Compound; Symmetry; System; Theory; Result; experiment
monoclinic Ag2AuGa6Li3O12(2 0 1) surface; C2/m; -; r²SCAN; surface energy 1.0 J/m2; -
tetragonal BaLa2NiO5; I4/mcm; -; r²SCAN; volume 15 Å³ per atom; -
monoclinic F2Ga6O10Sn; C2/m; -; rev-vdW-DF2; computed minimum direct energy gap 2.15 eV; -
monoclinic H4O12Rh5S4Se4Y8; P2/m; -; r²SCAN+D4; "shear modulus 43 GPa; Young's modulus 113 GPa"; -
orthorhombic NiPt2Si6; Immm; -; r²SCAN; magnetic moment 0.0 Bohr magnetons per atom; -
trigonal La2N4ScZr; P-3m1; -; r²SCAN; "shear modulus 105 GPa; Young's modulus 262 GPa"; -
triclinic Cr8O32Pb7Pd; P1; -; r²SCAN; bulk modulus B_0 34 GPa; -
Pt3AgSn4; P-3m1; (10-11) surface; r²SCAN; vacuum work function 4.5 eV; -
orthorhombic dicalcium ruthenate(0 0 1) surface; Pbca; -; r²SCAN; ionisation energy 2.7 eV; -
monoclinic Pt6Si5; P21/m; -; r²SCAN; bulk modulus B_0 198 GPa; -
Be3N2; Ia-3; -; HSE; "computed minimum direct energy gap 4.58 eV; crystallographic density D_x 2.76 g/cm3; signed distance to the hull of all other phases (positive above) -1151 meV/atom"; "density = 2.73 g/cm³ (cubic D5_3); Be3N2 (Ia-3): band gap = 3.8 eV (film, ellipsometry)"
tetragonal O48Pb16PdTi12Zr3; P4mm; -; r²SCANh; magnetic moment 0.0 Bohr magnetons per atom; -
cubic N3Sc3Zr; I-43m; V_N^{×} center, N-rich conditions; r²SCAN; ΔE_f 4.8 eV; -
triclinic O3RbTi; P-1; -; r²SCAN; volume 16 Å³ per atom; -
rhombohedral As3Be4Cs; R-3m; -; r²SCAN+rVV10; E_f -0.3 eV atom⁻¹; -
trigonal B6H4N4Sc9; P3m1; -; r²SCAN; E_f -1.3 eV atom⁻¹; -
tetragonal Hg2Os2Zr3; I4/mmm; -; r²SCAN; volume 19 Å³ per atom; -
rhombohedral N2PuY; R-3m; -; r²SCAN; computed electronic band gap 0.0 eV; -
tetragonal ordered Mg0.5Zn0.5Te; P-4m2; -; HSEsol; computed electronic band gap 2.5 eV; -
cubic digallium tritelluride; Fd-3; -; HSE; computed electronic band gap 1.1 eV; Ga2Te3 (sphalerite type, F-43m): band gap = 1.1 eV
orthorhombic Ge2La2ScTi(0 0 1) surface; Immm; -; PET-MAD; machine learning force field (MLFF) energy of nondissociative N2 adsorption at MLFF-relaxed geometries -0.66 eV; -
CuPSe; Pbcn; -; the study of doping limits (r²SCAN, against HSE06's band edges); "p-type doping limit relative to the valence band maximum -0.94 eV; n-type doping limit below the CBM 0.69 eV"; -
orthorhombic As6Ca5Sn2; Pbam; temperature: 300; r²SCAN; "largest eigenvalue of κ_lat (r2SCAN, phonon BTE, T = 300 K) 2.04 W/(m K); isotropic average of the lattice thermal conductivity tensor at 300 K without isotopic disorder (phonon Boltzmann equation, r2SCAN meta-GGA) 1.28 W/(m K); proportion of heat-carrying phonon scattering due to four-phonon interactions in an r2SCAN BTE calculation at 300 K 8.0 %; phonon MFP at 50% of cumulative κ_L at 300 K from the Boltzmann transport equation with r2SCAN 11.1 nm; κ_L along a at 300 K (BTE, r2SCAN) 0.93 W/(m K); lattice thermal conductivity along the b axis at 300 K (BTE, r2SCAN) 0.85 W/(m K)"; -
hexagonal tungsten disulphide(0001) surface; P-6m2; against: water; r²SCAN+rVV10; "depth of the valence band maximum below the vacuum level in semilocal DFT 5.38 eV; electron affinity at the semilocal level 4.08 eV"; WS2 (R3m): ionisation energy = 5.74 eV (film, 1 layer), electron affinity = 3.62 eV (film, 1 layer, inverse photoemission with UPS)